Calculated properties

Compound, Space group, System, Theory, Remark, Result, measured
VIrAl2, P4/mmm, -, HSE06, -, density of states within about 0.2 eV of the Fermi level 0.483 states/eV per atom; mean Fermi velocity 5.103 10⁵ m/s, -
Zn2Si, "R-3m, no. 166", -, HISS, -, density of states within about 0.2 eV of the Fermi level 0.248 states/eV per atom, -
Mo2IrSi3, "P4/mmm, no. 123", "+3% biaxial strain parallel to (110), zero out-of-plane strain", HSE06, without LO-TO splitting, top optical phonon 340 cm-1, -
Bi2PS, "R-3m, no. 166", -, HSE06, -, energy of formation 0.04 eV/atom, -
delafossite CuInO2, -, -, HSE06, without LO-TO splitting, top optical phonon 675 cm-1, "highest zone-centre phonon 678 cm⁻¹ (3-layer polytype, powder, Raman)"
Mo4Al, "I4/m, no. 87", -, PET-OMat-S (machine-learned potential), without LO-TO splitting, top optical phonon 312 cm-1, -
Pb4Hg2Se5Te, "P-3m1, no. 164", -, PBEsol, -, lowest optical phonon at the zone centre (negative if imaginary) 11.15 cm⁻¹, -
Mg4SiGeO8, F-43m, -, SCAN, -, mean electron mass 0.38 m_e, -
Zr2CuP, Amm2, -, LDA, -, density of states within about 0.2 eV of the Fermi level 0.626 states/eV per atom; mean Fermi velocity 3.618 10⁵ m/s, -
AuAg4In, "P3m1, no. 156", -, PBEsol, -, volume 17.7 Å³/atom, -
TaNb2Ga, P4/mmm, -, r2SCAN, -, volume 17.2 Å³/atom, -
NaCl2F, P4/mmm, -, DD-r2SCANH, -, calculated smallest direct gap 5.165 eV, -